{"compound": "HfSi3C3Sn", "space_group": "Cm", "method": "PET-OMat-S (machine-learned potential)", "volume [Å³ per atom]": 14.7}
{"compound": "YGa2N3", "space_group": "P3m1", "method": "PBE", "volume [Å³ per atom]": 13.9}
{"compound": "Y3NiAlS7", "space_group": "P63", "method": "PBE", "remark": "not the ground state", "volume [Å³ per atom]": 20.2}
{"compound": "kesterite-type CZTS", "system": "+3% isotropic strain within the (001) plane", "method": "r2SCAN", "volume [Å³ per atom]": 20.2, "observed": "unstrained Cu2ZnSnS4 (I-4): volume = 20.02 Å³/atom (293 K, diffraction)"}
{"compound": "MgZnO2", "space_group": "P3m1", "method": "PBE+D3(BJ)", "volume [Å³ per atom]": 12.0}
{"compound": "silver aluminate (AgAlO2)", "space_group": "I4mm", "system": "at 8 gigapascals", "method": "r2SCAN+D3(BJ)", "volume [Å³ per atom]": 12.7, "observed": "AgAlO2 (P63/mmc) at ambient pressure: volume = 11.09 Å³/atom (diffraction)"}
{"compound": "diamond-structure lead", "method": "LDA", "volume [Å³ per atom]": 37.1, "observed": "Pb (Fm-3m): volume = 30.32 Å³/atom (diffraction)"}
{"compound": "Cs2CoO2", "space_group": "I4/mmm", "method": "PBEsol", "volume [Å³ per atom]": 25.5}
{"compound": "SnSTe", "space_group": "P-6m2", "method": "PBE+D3(BJ)", "volume [Å³ per atom]": 25.1}
{"compound": "Hf2S3Se", "space_group": "P3m1", "system": "at 2 GPa", "method": "PBE+D3(BJ)", "volume [Å³ per atom]": 21.2}
{"compound": "Fe3Co2Pt", "space_group": "P-3m1", "method": "r2SCAN", "volume [Å³ per atom]": 12.4}
{"compound": "ScCoSi", "space_group": "Pnma", "system": "uniaxial strain ∥ [100]: -1.5%", "method": "PBEsol", "volume [Å³ per atom]": 14.1}
{"compound": "IrPd2Ni5Si8", "space_group": "Pm", "system": "uniaxial strain ∥ [100]: +1.5%", "method": "PET-OMAD-S (machine-learned potential)", "volume [Å³ per atom]": 12.9}
{"compound": "Ti3Bi", "space_group": "P63/mmc", "method": "PBE", "volume [Å³ per atom]": 18.8}
{"compound": "cesium silver indium chloride double perovskite", "space_group": "Fm-3m", "system": "uniaxial strain ∥ [111]: +1%", "method": "PBEsol", "volume [Å³ per atom]": 28.1, "observed": "unstrained Cs2AgInCl6 (Fm-3m): volume = 28.68 Å³/atom (213 K, diffraction)"}
{"compound": "As4S3Se3", "space_group": "Cm", "system": "-1.5% isotropic strain within the (100) plane", "method": "MACE-MPA-0+D3(BJ) (machine-learned potential)", "volume [Å³ per atom]": 22.7}
{"compound": "HfCrSb2", "space_group": "P-3m1", "system": "+2% biaxial strain in the (0001) plane", "method": "PET-OMat-S (machine-learned potential)", "volume [Å³ per atom]": 23.2}
{"compound": "InGa2As2Sb", "space_group": "P3m1", "method": "WC", "volume [Å³ per atom]": 27.1}
{"compound": "wurtzite InP", "space_group": "P63mc", "system": "-1% biaxial strain in the (0001) plane", "method": "PBEsol", "volume [Å³ per atom]": 24.9, "observed": "unstrained InP (F-43m): volume = 25.41 Å³/atom (diffraction)"}
{"compound": "Ag2Cd", "space_group": "Immm", "method": "PBE", "volume [Å³ per atom]": 18.9}
{"compound": "PtCu3", "space_group": "Pm-3m", "method": "r2SCAN", "volume [Å³ per atom]": 12.6}
{"compound": "ScP2", "space_group": "P6/mmm", "method": "PBEsol", "volume [Å³ per atom]": 16.2}
{"compound": "WMoO6", "space_group": "P4cc", "system": "+1% biaxial strain in the (001) plane", "method": "PBE", "volume [Å³ per atom]": 14.0}
{"compound": "Hf4ZrN5", "space_group": "R-3m", "method": "PBEsol", "volume [Å³ per atom]": 11.4}
{"compound": "cubic gallium phosphide", "method": "PET-MAD-S 1.6 (machine-learned potential)", "volume [Å³ per atom]": 20.2, "observed": "volume = 20.24 Å³/atom (diffraction)"}
{"compound": "CsLuC2O6", "space_group": "C2/c", "system": "at 20 GPa", "method": "MS2", "volume [Å³ per atom]": 11.2}
{"compound": "ZrCrN2", "space_group": "P-3m1", "method": "PBEsol", "remark": "not the ground state", "volume [Å³ per atom]": 10.4}
{"compound": "TaWN2", "space_group": "P-6m2", "system": "-0.75% isotropic strain within the (10-10) plane", "method": "PBEsol", "volume [Å³ per atom]": 10.3}
{"compound": "cubic potassium antimonide", "system": "at 1 gigapascals", "method": "PBE+D3", "volume [Å³ per atom]": 35.8, "observed": "K3Sb (Fm-3m) at ambient pressure: volume = 38.29 Å³/atom (diffraction)"}
{"compound": "BaSrF4", "space_group": "Imma", "method": "SevenNet-0+D3(BJ) (machine-learned potential)", "volume [Å³ per atom]": 18.5}
{"compound": "LaYGa2O6", "space_group": "I-42m", "method": "MACE-MPA-0 (machine-learned potential)", "volume [Å³ per atom]": 11.7}
{"compound": "TiNbN2", "space_group": "P4/mmm", "method": "PET-MAD-S 1.6 (machine-learned potential)", "volume [Å³ per atom]": 10.2}